DFT results

Task: estimate the PET-OMAD-S (machine-learned potential) result for the NbTiCN (112̄0) surface (No. 160) (t_film = 9.3 Å).
Answer: surface energy 3.12 J/m²

Q: What does r²SCAN give for a Br substitutional on S (4-fold site) in covellite CuS (x_Br = 5.56%)?
A: The electronic density of states near the Fermi level (within about 0.4 eV) is 0.362 states/eV per atom.

Task: estimate the RPBE result for a neutral Al-on-Sb antisite in ordered AlP₀.₅Sb₀.₅ (No. 160) (supercell of 28 atoms) (remark: doubtful).
Answer: total spin moment per cell 0.213 μB and maximum site-projected spin moment 0.055 μB

Q: What does PBEsol give for the ordered PbS₀.₅Se₀.₅ (112̄0) surface (No. 166) (t_film = 6.5 Å) (remark: doubtful: it includes the strain energy of another functional's geometry)?
A: The surface energy is 0.63 J/m².

As measured, undoped GaP0.5As0.5 (alloy, F-43m) has a band gap of 2.0 eV (300 K).
Task: estimate the AM05 result for a neutral P-on-As antisite in CuPt-ordered GaP₀.₅As₀.₅ (supercell of 28 atoms).
Answer: theoretical widest gap in the density of states around E_F 0.901 eV and theoretical HOMO-LUMO gap 0.901 eV

In the lab, MgO (Fm-3m) shows an ionisation energy of 6.7 eV (MIES).
Q: What does r²SCAN give for the (0 0 1) surface of MgO (magnesium oxide) (No. 225) (t_film = 4.2 Å)?
A: The ionization potential is 5.49 eV.

Task: estimate the revTPSS result for a Bi substitutional on Sn in ordered Sn₀.₅Ge₀.₂₅Si₀.₂₅O₂ (No. 65) (1 out of 4) (remark: doubtful).
Answer: total spin moment per cell 0.040 μB and maximum site-projected spin moment 0.007 μB

Task: estimate the PBEsol result for a neutral S vacancy defect (site 2 of 3) in ordered ZnS₀.₇₅Se₀.₂₅ (No. 156) (vs. pure elements, 32 atoms/cell).
Answer: formation energy 3.75 eV

Task: estimate the LDA result for a Hf substitutional on Lu in GeLuScTiO₆ (No. 146) (1 out of 4).
Answer: theoretical widest gap in the density of states around E_F 1.701 eV and theoretical HOMO-LUMO gap 0.000 eV

Measurements on undoped Li2SrGeS4 (I-42m) find a band gap of 3.75 eV (powder, optical absorption edge).
Task: estimate the PBE result for Sb substituting for Ge in Li2SrGeS4 (I-42m) (under +0.8% of biaxial strain in the (001) plane, 1 in 4).
Answer: theoretical widest gap in the density of states around E_F 1.244 eV and theoretical HOMO-LUMO gap 0.000 eV

When In3PAs2 (alloy, F-43m) is measured, the band gap is 0.7 eV (0 K, transmission edge and photoluminescence).
Q: What does revTPSS give for In₃PAs₂ (No. 119) (remark: doubtful: the gap is so narrow that the bands may be crossed or inverted)?
A: The theoretical energy gap is 0.08 eV.

Q: What does PBEsol give for a Bi substitutional on Hg in Cu₂HgBr₄ (copper mercury bromide) (No. 121) (1 out of 5)?
A: The substitutional energy is 0.76 eV.

Q: What does optB88-vdW give for a Zr substitutional on Ti in TiMo intermetallic (No. 221) (1 out of 16) (remark: doubtful: it includes the strain energy of another functional's geometry)?
A: The substitutional energy is 0.39 eV.

Q: What does LDA give for a thin film exposing the (100) face of TaTiSi₂ (tantalum titanium silicide) (about 10 Å thick, orientation given in the ordered crystal's axes, with niobium in place of the outermost titanium)?
A: The nearest-neighbor distance averaged over all atoms is 2.540 Å, the geometric thickness (center to center of the outermost atoms) is 8.906 Å and the nearest-neighbor distance between a substituted site and the rest of the film is 2.505 Å.

Experiment gives Pt (Fm-3m) a shear modulus of 63 GPa, a Young's modulus of 170 GPa (fcc), a C11 of 358 GPa (extrapolated to 0 K), a C12 of 250.7 GPa (cubic, single crystal), a C44 of 73.4 GPa (single crystal, 300 K, inelastic X-ray scattering) and a Poisson's ratio of 0.38 (polycrystal, 295 K).
Q: What does PET-MAD-S 1.6 (machine-learned potential) give for fcc Pt?
A: The polycrystalline shear modulus in the Voigt-Reuss-Hill approximation is 29.00 GPa, the Hill-averaged Young's modulus is 83.25 GPa, the C11 is 242.2 GPa, the C12 is 201.1 GPa, the C44 is 36.50 GPa and the Poisson's ratio (Hill) is 0.435.

Q: What does PBE give for the NaCl-type CeS (1 1 0) surface (t_film = 22.1 Å) (remark: doubtful)?
A: The electronic density of states near the Fermi level (within about 0.2 eV) is 2.942 states/eV per atom.

Q: What does PBE give for ordered Al₀.₂₅Ga₀.₇₅P (No. 215)?
A: The theoretical widest gap in the density of states around E_F is 1.602 eV and the theoretical HOMO-LUMO gap is 1.602 eV.

Task: estimate the PBEsol result for the ZnSiN₂ (112̄0) surface (No. 160) (t_film = 9.2 Å).
Answer: nearest-neighbor distance averaged over all atoms 1.763 Å, vertical distance between the film's topmost and bottommost nuclei 8.438 Å and shortest interatomic distance 1.644 Å

Q: What does LDA give for the (1 0 1) surface of Ni₂TlS₂ (nickel thallium sulfide) (No. 139) (t_film = 7.1 Å)?
A: The electronic density of states near the Fermi level (within about 0.2 eV) is 0.964 states/eV per atom.

Q: What does PET-MAD-S 1.6 (machine-learned potential) give for Pb4SnSe5 (I4/mmm)?
A: The average volume per atom is 29.2 Å³/atom.

Q: What does PBEsol give for a neutral N-on-Al antisite in MAX-phase AlTi₂N (supercell of 32 atoms)?
A: The electronic density of states near the Fermi level (within about 0.4 eV) is 0.499 states/eV per atom.

Q: What does WC give for ordered In₀.₇₅Al₀.₁₂₅Ga₀.₁₂₅P (No. 1)?
A: The hole effective mass (harmonic mean over directions) is 0.162 m0.

Task: estimate the r²SCAN result for the (110) surface of TlBi (F-43m) (4.8 Å film).
Answer: ionization potential 4.38 eV

Task: estimate the MACE-MPA-0+D3(BJ) (machine-learned potential) result for ordered BaZr₀.₅Ti₀.₅O₃ (No. 123).
Answer: average volume per atom 14.0 Å³/atom